KRb2AsCl5F (I4mm) by HSE06@PBE => calculated electronic band gap 4.5 eV
AlGaO3(0001) surface (R-3), 8.8 Å film by GGA-PBEsol => calculated electronic band gap 3.7 eV; vs observed: AlGaO3 (alloy, R-3c): band gap = 6.45 eV (film, XPS energy-loss onset)
ZnWO4 (P2/c), (001) surface, 7.5 Å film by HSE06@PBE => calculated electronic band gap 4.5 eV
K2NiF4-type ZrBa2S4(100) surface, 9.9 Å film by GGA-PBEsol => calculated electronic band gap 1.3 eV